ZrP<sub>2</sub>O<sub>6</sub>F<sub>2</sub>, neutral Vac<sub>F</sub> in a sheet, 33 atoms/cell / HSE06 / theoretical widest band gap in the vicinity of the Fermi level: 3.321 eV / theoretical highest occupied to lowest unoccupied eigenvalue gap: 3.321 eV / net spin magnetization integrated over the cell: 1 Bohr magnetons / largest single-site spin moment (m<sub>max</sub>): 0.148 Bohr magnetons
TeO3 in R-3c, W substituting for Te, 1 in 8 / GW (G0W0@r2SCAN) / theoretical widest band gap in the vicinity of the Fermi level: 3.739 eV / theoretical highest occupied to lowest unoccupied eigenvalue gap: 3.739 eV; vs experiment: undoped TeO3 (VF3-type rhombohedral (phase I, beta-TeO3), R-3c): band gap = 3.25 eV (powder)